First-principles data

According to hybrid DFT (HSE06), the (110) facet of ordered Hf<sub>0.6</sub>Zr<sub>0.4</sub>C (space group I4/mmm) (4.6 Å slab) has a theoretical bandgap energy of 0.0 eV.

According to HSE03, Ca2 O3 Sc1 (space group Immm) has a theoretical bandgap energy of 0.0 eV.

At the AM05 level, Li2 Na2 O4 Zr1 (space group C2/m) shows a theoretical bandgap energy of 3.7 eV.

According to DFT (PBEsol), Ti2Co3NiSi4 (space group C222) has a theoretical bandgap energy of 0.0 eV.

At the TM level, zircon-type scandium orthovanadate shows a theoretical bandgap energy of 2.7 eV. In the lab, it shows an optical gap of 3.49 eV (77 K, lowest band of the luminescence excitation spectrum).

At the DFT (r2SCAN) level, C4 O1 Ti5 (space group Immm) shows a theoretical bandgap energy of 0.0 eV.

According to rev-vdW-DF2+U, Cr2 Gd1 Si2 (space group I4/mmm) has a theoretical bandgap energy of 0.0 eV.

At the hybrid DFT (HSE06) level, the (010) facet of ordered In<sub>0.6</sub>Al<sub>0.4</sub>P<sub>0.6</sub>Sb<sub>0.4</sub> (space group Cm) (8.4 Å slab) shows a theoretical bandgap energy of 1.8 eV.

According to HISS, the (100) facet of B3 N2 P1 (space group I-4m2) (8.3 Å slab) has a theoretical bandgap energy of 1.5 eV.

At the hybrid DFT (HSE06) level, the (10-10) surface of Zr6CO2 (space group P-31m) (14.6 Å film) shows a theoretical bandgap energy of 0.0 eV.

At the DFT (LDA) level, Pt3 Sb2 (space group Ibam) shows a theoretical bandgap energy of 0.0 eV.

According to hybrid DFT (HSE06), the (11-20) facet of N2 Te1 Zr2 (space group P6<sub>3</sub>/mmc) (3.7 Å slab) has a theoretical bandgap energy of 1.6 eV.

At the HSEsol level, a (10-11) slab of Ga8 Mg1 Pd6 (~12 Å thick, indexed on the ordered crystal's axes, outermost Ga replaced by In) shows a theoretical bandgap energy of 0.0 eV.

At the r2SCAN+SOC level, PrMnSi (space group P4/nmm) shows a theoretical bandgap energy of 0.0 eV.

According to DFT (PBEsol), the (100) surface of YIrZn (space group Cmcm) (4.1 Å film) has a theoretical bandgap energy of 0.0 eV.

At the hybrid DFT (HSE06) level, the (001) facet of Hf1 Ta5 W6 (space group Immm) (13.7 Å slab) shows a theoretical bandgap energy of 0.0 eV.

At the DFT (r2SCAN) level, Ca1 Ge2 La1 Ni4 (space group P-6m2) shows a theoretical bandgap energy of 0.0 eV.

According to DFT (PBEsol), a (010) slab of Ru1 Ta1 (approximately 10 Å thick, with Ni on the outermost Ru sites) has a theoretical bandgap energy of 0.0 eV.

According to revM11, caesium lead bromide (CsPbBr<sub>3</sub>) (space group Cmcm) has a theoretical bandgap energy of 8.3 eV.

At the HSE06+D3 level, an ultrathin sheet of At2 F1 La1 (space group R3m) (2L) shows a theoretical bandgap energy of 3.1 eV.

According to DFT (PBEsol), Br4 Cl2 Cs1 In1 Pb1 (space group C2) has a theoretical bandgap energy of 2.7 eV.

At the DFT (r2SCAN) level, Bi1 Cs1 Mg1 (space group P4/nmm) shows a theoretical bandgap energy of 1.0 eV.

According to DFT (PBEsol), the (10-10) facet of Al1 Co1 Ti1 (space group P6<sub>3</sub>/mmc) (3.6 Å slab) has a theoretical bandgap energy of 0.0 eV.

According to DFT (r2SCAN), the (110) surface of Co4Ni3 (space group Immm) (8.0 Å film) has a theoretical bandgap energy of 0.0 eV.